| compound | symmetry | case | functional | remark | result | experiment |
|---|---|---|---|---|---|---|
| NiAs-type VP | P6_3/mmc, #194 | NM calculation | r2SCAN+rVV10 | - | volume 13 A^3/atom | VP (P63/mmc): volume 13.62 Å³/atom (diffraction) |
| GeSeS | P2_1/c, #14 | - | HSE06+D3 | - | E_f -0.3 eV atom⁻¹ | - |
| matlockite-type BaBrF | - | - | DFT-r2SCAN | - | E_f -3.4 eV atom⁻¹ | - |
| MnCo2Ga4 | P4/mmm | - | DFT-r2SCAN | the magnetic order is undecided | maximum local magnetic moment 3.10 Bohr magnetons; magnetization 0.00 T; abs(P(EF)) 0.00 %; energy advantage of parallel spin alignment over the best alternative arrangement -2 meV per magnetic atom | - |
| Ti3Se4 | P6_3/m, #176 | - | DFT-r2SCAN | - | volume 22 A^3/atom | - |
| Au2CdSn | P21/m | (111) surface | DFT-r2SCAN | - | E_vac − EF 4.3 eV | - |
| SnHf3O8 | P2, #3 | - | DFT-r2SCAN | - | G-modulus 82 GPa; Young's modulus 216 GPa | - |
| PrCo2As2 | I4/mmm | - | DFT-r2SCAN | - | K0 109 GPa | - |
| Sc2Zn3Ga3 | Pmmm | interstitial B | DFT-r2SCAN | - | partial atomic volume of a single added B atom 2.3 Å^3; change in total cell magnetisation on addition of one boron atom 0.00 Bohr magnetons | - |
| Ga7MnSi8O28 | P1, #1 | - | DFT-r2SCAN | the magnetic order is undecided | magnetic moment 0.1 Bohr magnetons per atom | - |
| Mg2Sc6O | P-3m1, #164 | (10-10)-oriented surface | DFT-r2SCAN | on (10−10), nearest to Mg and Sc | E_ads(dissociated H2, adjacent fragments, r2SCAN) -1.93 eV | - |
| Ra2Mg16Ga | R3m | compare: mixture | PBEsol against the same mixture | - | E(compound) − E(competing-phase mixture) in PBEsol 11 meV atom⁻¹ | - |
| KCaBr3 | Pnma | - | an optimally tuned hybrid (PBE-based, with a spin-orbit correction) | - | theoretical smallest vertical gap minus fundamental gap at the optimally tuned hybrid level 0.00 eV | - |
| Sr7MgMn4Sb4O24 | P1 | - | DFT-r2SCAN | - | mass density 5.78 g cm⁻³; E_compound − E_competing phases 43 meV atom⁻¹; atomization energy per atom 5.06 eV atom⁻¹ | - |
| OsNi31Mo16 | Fmm2, #42 | - | DFT-r2SCAN | - | volume 12 A^3/atom | - |
| Sm5Ga2Te2 | Cmce | - | DFT-r2SCAN | - | G-modulus 30 GPa; Young's modulus 78 GPa | - |